MACE-MPA-0 (machine-learned potential) predicts that Sr₂ZrTiO₆ (Amm2) has a VRH shear modulus G of 46.65 GPa, an E_VRH of 124.2 GPa, a Poisson's ratio νH in the Hill approximation of 0.332, a longitudinal wave velocity of the polycrystalline aggregate of 6.127 km/s, an isotropic aggregate VS of 3.075 km/s and an elastic-constant Debye temperature TD of 428.0 K.
GGA-PBEsol predicts that In3Al5Sb8 (Cm) (+1% biaxial strain in the (010) plane) has an E_strain of 1.873 meV/atom and a mean biaxial stress (tension positive) of 0.958 GPa.
Experiment gives Bi2Se3 (R-3m) at ambient pressure an electron mass of 0.16 m_e (density-of-states, from transport, extrapolated to band edge). LDA predicts that dibismuth triselenide (Pnma) (6 GPa) has an electron band mass of 0.26 m_e.
As measured, HgO (P3221) has a formation enthalpy of -90.18 kJ/mol, or -0.4673 eV/atom (trigonal, 298.15 K). PBE+D3(BJ) gives HgO (P3221) a heat of formation of -0.34 eV atom⁻¹.
PW91 predicts that thallium gallium ditelluride (R3̄m) has an electronic DOS in a window of about ±0.2 eV centered on the Fermi energy of 0.261 states/eV per atom.
SevenNet-l3i5 (machine-learned potential) gives NbPO5 (Cc) (remark: doubtful: the cell's symmetry or starting geometry may have kept it from a lower structure) a heat of formation of -2.09 eV atom⁻¹.
MACE-MPA-0 (machine-learned potential) gives CaSrMn₂O₆ (P4/mmm) (remark: not the ground state) a volume of 11.3 Å^3/atom.
GGA-PBE predicts that TiMo₂N₃ (P6̄m2) has a calculated electronic band gap of 0.00 eV.
HSE predicts that BaSrZrTiO₆ (Pmm2) (-0.8% strain applied along the [001] axis) has a calculated minimum direct band gap of 3.928 eV.
GGA-PBEsol predicts that Na2Zn2O3 (P21/c) has a mh* (harmonic average over directions) of 0.638 m_e.
PET-OMat-S (machine-learned potential) predicts that awaruite (Ni₃Fe) (remark: without LO-TO splitting) has a maximum zone-center phonon frequency (no LO-TO splitting) of 278 1/cm.
GGA-PBE predicts that rorisite (CaFCl) (P4/nmm) (+1.2% biaxial strain in the (100) plane) has a static relative permittivity of 12.9.
GGA-PBEsol gives WMoN3F3 (Cm) (+1.2% biaxial strain in the (100) plane) a longest N–neighbour distance in the first coordination sphere of 1.852 Å and a strain perpendicular to the (100) plane of -0.218 %.
HSE06@PBE gives InAl₂P₃ (P3m1) (ε = +2% along [11̄00], all other strain components zero) a calculated minimum direct band gap of 2.376 eV.
Experiment gives Al2Cu (I4/mcm) at ambient pressure a volume of 14.96 Å³/atom (diffraction). r²SCAN gives fluorite-type Al₂Cu (20 GPa) a volume of 13.7 Å^3/atom.
PBE+D3(BJ) gives Hf₂SnPtS₈ (P2/m) a bulk modulus K of 41 GPa.
PET-MAD-S 1.6 (machine-learned potential) predicts that HfZrN₂F₂ (P4̄m2) has a volume of 11.4 Å^3/atom.
PET-MAD-S 1.6 (machine-learned potential) gives a 2D form of HfSn₂S₄Se₂ (under an in-plane biaxial strain of +2.4%) an E_strain of 12.16 meV/atom and an avg. in-plane σ2D (tension > 0) of 1.946 N/m.
GGA-PBEsol predicts that RuCo3GeSi3 (R3) has a volume of 11.5 Å^3/atom.
GGA-PBEsol predicts that GaBN₂ (P3m1) has an electron band mass of 0.38 m_e.
GFN1-xTB (tight binding) gives HfTi₃O₈ (Immm) ((001) in-plane biaxial strain of +0.75%) a mh* (harmonic average over directions) of 0.815 m_e, an E_strain of 1.239 meV/atom and a mean biaxial stress (tension positive) of 2.694 GPa.
r²SCAN+rVV10 predicts that TaSi₂C₃ (P3m1) has an electronic DOS in a window of about ±0.2 eV centered on the Fermi energy of 0.317 states/eV per atom.
GGA-PBEsol gives CoNiIn (P3m1) ((0001) biaxial strain, ε∥ = +3%, ε⊥ = 0) a magnetic moment per atom of 0.42 μB per atom.
GGA-PBE gives Co₇P₅As₂ (Cmc2₁) a maximum local spin moment of 0.000 μ_B.